Simulation summary

1. HfZrGe2O8 (I-4m2), -1.5% biaxial strain in the (001) plane: r2SCAN+rVV10 calculated band-gap energy 5.01 eV
2. AgCdInSb2 (Cmc21), +2% biaxial strain in the (001) plane, other dimensions held: DFT-PBE DOS near E_F (about ±0.2 eV) 0.383 states/eV per atom, strain energy per atom 5.708 meV atom⁻¹, ⟨σ_∥⟩ (tension positive) 1.728 GPa
3. GaAl3N4 (P-43m), -1.6% biaxial strain in the (001) plane: HSE06@PBE calculated band-gap energy 4.60 eV; vs expt.: Al0.75Ga0.25N (alloy, wurtzite, P63mc): band gap 5.25 eV (film, 300 K, deep-UV photoluminescence)
4. VW (Cmmm), -4.5% biaxial strain in the (001) plane: MS2 DOS near E_F (about ±0.2 eV) 0.785 states/eV per atom, mean carrier speed at the Fermi energy 5.563 10⁵ m/s
5. LaLuO3 (P21/m), +2% biaxial strain in the (001) plane, other dimensions held: DFT-PBEsol (remark: doubtful) average electron effective mass 1.43 m0
6. CdZnSe2 (Cm): Stillinger-Weber (force field) atomic volume 25.1 Å^3/atom
7. LiLu4Mn3Sn4 (Cm): DFT-PBE atomic volume 21.3 Å^3/atom
8. Mg7PbSe6Te2 (Amm2), +2.4% uniaxial strain along [001], other dimensions held: HSE06@PBE calculated E_g^dir 2.620 eV
9. PtPdTe2Se2 (Pm): PET-OMAD-S (machine-learned potential) lowest zone-centre optic mode frequency (negative when imaginary) 67.69 1/cm
10. Hg2Nb2O7 (Fd-3m), +0.5% biaxial strain in the (001) plane: MACE-MPA-0 (machine-learned potential) atomic volume 13.8 Å^3/atom
11. FeCoNi (Amm2), -1.5% biaxial strain in the (001) plane: DFT-PBEsol unit-cell parameter a 3.983 Å, cell length b 2.414 Å, lattice constant c 13.08 Å, calculated density 9.167 g/cm3, avg. NN distance r_NN 2.412 Å, minimum distance from Ni to its nearest neighbors 2.414 Å
12. HfVW2Si4 (Pmm2): PET-OMat-S (machine-learned potential) arithmetic mean of the Voigt and Reuss shear moduli 63.70 GPa, E_Hill 170.5 GPa, ν (Hill average) 0.339, longitudinal wave velocity of the polycrystalline aggregate 5.213 km/s, S-wave velocity of the polycrystalline material 2.575 km/s, θ_D^el 346.5 K
13. Na2GeO3 (Cmc21), -3% biaxial strain in the (001) plane: DFT (r2SCAN) average electron effective mass 0.44 m0
14. ZnSiN2 (R3m): DFT-PBEsol average electron effective mass 0.22 m0
15. SiGe (R-3m), +3% biaxial strain in the (10-10) plane: PET-OMat-S (machine-learned potential) strain energy per atom 18.85 meV atom⁻¹, ⟨σ_∥⟩ (tension positive) 4.372 GPa
16. AlB5P6 (P-62m): MACE-MPA-0+D3(BJ) (machine-learned potential) (remark: doubtful: it relaxed to a cell whose proportions differ from the given one's by over 8%) atomic volume 17.1 Å^3/atom